First-principles data

orthorhombic As (Cmce), 2D slab, N = 5 layers
functional: optB88-vdW
electron affinity: 4.39 eV

Ge4S7Se (R3m), neutral Ge vacancy (next to 6 S), 24-atom cell
functional: GGA-PBE
remark: doubtful: the moment doesn't fit the electron count, so bands are partly filled on this k-mesh
net spin moment of the cell: 1.665 μB
largest spin moment on one atom: 0.164 μB

(010)-oriented orthorhombic FeCo surface (Cmmm), 15.9 Å thick layer
functional: GGA-PBEsol
mean distance to the nearest neighbour: 2.398 Å
distance between the film's outermost nuclei: 14.04 Å
shortest distance between two atoms: 2.349 Å

(111)-oriented cubic Pt₃Gd surface (Pm3̄m), 4.7 Å thick layer
functional: r²SCAN
density of states within about 0.2 eV of the Fermi level: 1.011 states/eV per atom
spin polarisation near the Fermi level: 2.19 %
largest spin moment on one atom: 7.022 μB

(112̄0)-oriented rhombohedral BiNaS₂ surface (R3̄m), 4.1 Å thick layer
functional: PBE+D3(BJ)
computed band gap: 2.30 eV
experiment: BiNaS2 (alloy, Fm-3m): band gap = 1.4 eV (nanostructure, optical absorption)

tetragonal NbP (I4₁md), Ta at the Nb position (Ta_Nb), 1 of 18 replaced
functional: PET-OMAD-S (machine-learned potential)
substitution energy: 0.12 eV

AgAl5 (P2/m)
functional: DFT-LDA
volume: 15.9 Å³ per atom

rhombohedral SnTiCd₂O₆ (R3)
functional: DFT-LDA
formation energy: -2.13 eV per atom